We ran revPBE on BaRh2P2 (I4/mmm) and found that its volume is 20 Å³/atom.
When orthorhombic KRbAu2O4 (Amm2, orthorhombic) (biaxially strained by -1% in the (001) plane) is calculated with PBEsol, the volume is 20 Å³/atom.
When cubic NiTi2 (Fm-3m, cubic) is calculated with MACE-MPA-0 (machine-learned potential), the volume is 16 Å³/atom. As measured, NiTi2 (Fd-3m) has a volume of 15.11 Å³/atom (diffraction).
We ran LDA on GeGa2Te4 (R-3m) and found that its volume is 26 Å³/atom.
When rhombohedral IrCo3GeSi3 (R3, rhombohedral) (P = 7.5 GPa) is calculated with PBEsol, the volume is 11 Å³/atom.
We ran MACE-MPA-0 (machine-learned potential) on CaPbZrTiO6 (P4mm) and found that its volume is 14 Å³/atom.
We ran PBE on CuO2 (Fd-3m) (+1% biaxial strain in the (001) plane) and found that its volume is 12 Å³/atom. As measured, unstrained CuO2 (Fmmm) has a volume of 18.93 Å³/atom (diffraction).
When In5PAs4 (R3m) is calculated with GFN1-xTB (tight binding), the volume is 28 Å³/atom.